DFT results

* Al<sub>3</sub>V<sub>3</sub>N<sub>8</sub> (R3, No. 146), tin substitutional on aluminum, substitution level 1/6: rSCAN largest atomic spin magnetic moment 0.253 μB
* 2H-Si, (11-20) facet, slab thickness 3.8 Å, H-passivated: PBEsol theoretical energy gap 2.98 eV; vs measured: bulk Si (4-layer polytype, P63/mmc): band gap 1.2 eV (optical transmission)